First-principles data

CuAu-ordered Ga2PAs in P-4m2 | r2SCAN (remark: without LO-TO splitting) | ω_max(Γ) 357 cm^-1
barium strontium tantalum oxide BaSrTa2O6 in P4/mmm | PET-OMat-S (machine-learned potential) (remark: without LO-TO splitting) | ω_max(Γ) 643 cm^-1
2H-ScCuO2 in P63/mmc | PBE (remark: without LO-TO splitting) | ω_max(Γ) 716 cm^-1
Na6PBi in P-6m2, +2.25% biaxial strain in the (0001) plane | PBEsol (remark: without LO-TO splitting) | ω_max(Γ) 217 cm^-1
Ce2Li3Ag intermetallic in R-3m | MACE-MPA-0 (machine-learned potential) (remark: without LO-TO splitting) | ω_max(Γ) 402 cm^-1
In2NP in P-6m2 | rVV10 (remark: without LO-TO splitting) | ω_max(Γ) 448 cm^-1
HfGeO4 in P21212 | PBEsol (remark: without LO-TO splitting) | ω_max(Γ) 770 cm^-1
SnPb7 intermetallic in Pmm2 | MACE-MPA-0 (machine-learned potential) (remark: without LO-TO splitting) | ω_max(Γ) 129 cm^-1
Na2CO3 (soda ash) in C2/m, +0.75% biaxial strain in the (001) plane | PBE (remark: without LO-TO splitting) | ω_max(Γ) 1399 cm^-1 [expt.: Na2CO3 (C2/m): highest zone-centre phonon = 1425 cm⁻¹ (film, 80 K, infrared absorption)]
Cu4PdNiSn2 intermetallic in Pmm2 | MACE-MPA-0 (machine-learned potential) (remark: without LO-TO splitting) | ω_max(Γ) 199 cm^-1
SnSiC2 in P63mc | PBE+D3 (remark: without LO-TO splitting) | ω_max(Γ) 878 cm^-1
vanadium molybdenum nitride VMoN2 in P-3m1, -1.5% biaxial strain in the (0001) plane | PBEsol (remark: without LO-TO splitting) | ω_max(Γ) 665 cm^-1